First-principles data

Pb3ZrTi2O9 (space group Cm, monoclinic), (001) in-plane biaxial strain of -0.5%
functional: WC
remark: doubtful
m_e*: 0.79 m_0

Sr2ZrTiO6 (space group Pmm2, orthorhombic)
functional: GGA-PBEsol
remark: doubtful
m_e*: 0.84 m_0

BiTeCl (space group P63mc), +1.5% uniaxial strain along [0001], other dimensions held
functional: r²SCAN+D3(BJ)
m_e*: 0.22 m_0
expt.: BiTeCl (P63mc): electron mass = 0.2 m_e (doped, in the basal plane, Shubnikov-de Haas oscillations)

Cs2MnNiI6 (space group P-3m1, trigonal), -3.6% uniaxial deformation along [1-100]
functional: GGA-PBE
remark: doubtful
m_e*: 1.52 m_0

In2GaAlO6 (space group R3, rhombohedral), +2.4% (0001) biaxial strain, out-of-plane dimension fixed
functional: GGA-PBEsol
m_e*: 0.19 m_0

Bi3InS3Se3 (space group R3m, rhombohedral), (001) in-plane biaxial strain of -1%
functional: DFT-LDA
m_e*: 0.17 m_0

Li2LuCl5 (space group I4/m, tetragonal)
functional: DFT-LDA
remark: doubtful
m_e*: 1.09 m_0

Mg6S5Se (space group P3m1)
functional: PBE+D3(BJ)
m_e*: 0.25 m_0